| Crystal | Space group | Case | Functional | Volume per atom [Å^3/atom] | experiment |
|---|---|---|---|---|---|
| K2TeO2F4 | I4/m, no. 87 | - | r²SCAN | 17 | - |
| PtCoAl | Pnma, no. 62 | - | PBEsol | 13 | - |
| Hf4Ru8SnGe3 | Pm-3m, no. 221 | - | r2SCAN-L | 16 | - |
| CdZn3Se4 | I-42m, no. 121 | - | B3PW91 | 25 | - |
| Ag3Ge | P63/mmc | - | PET-OMat-S (machine-learned potential) | 18 | - |
| PbSnZnSe3 | I4mm, no. 107 | - | HSE06 | 26 | - |
| Ti2SiCrC4 | P3m1, no. 156 | - | MACE-MPA-0 (machine-learned potential) | 12 | - |
| In4Ga2Te3Se3 | P3m1 | at 2 GPa | r2SCAN+D4 | 29 | - |
| SrTiN2O8 | C2/c, no. 15 | -2.4% biaxial strain in the (100) plane | PBEsol | 11 | - |
| ScO2 | C2/m, no. 12 | -1.2% biaxial strain in the (001) plane | PBEsol | 10 | - |
| SnSSe | P63mc, no. 186 | +3% biaxial strain in the (0001) plane | PET-OMat-S+D3(BJ) (machine-learned potential) | 25 | - |
| ZrRhGa | P-62m, no. 189 | - | OFR2 | 17 | - |
| Co2CuAl3 | P4/mmm, no. 123 | -0.75% biaxial strain in the (100) plane | PBEsol | 12 | - |
| HfMnRhFe | P4/nmm, no. 129 | - | PBEsol | 14 | - |
| rhombohedral As2Te3 | - | +2.4% uniaxial strain along [0001] | LDA | 27 | unstrained As2Te3 (C2/m): volume 28.25 Å³/atom (diffraction) |
| Mo3S4Se2 | Cm | at 4 GPa | r2SCAN+D3(BJ) | 17 | - |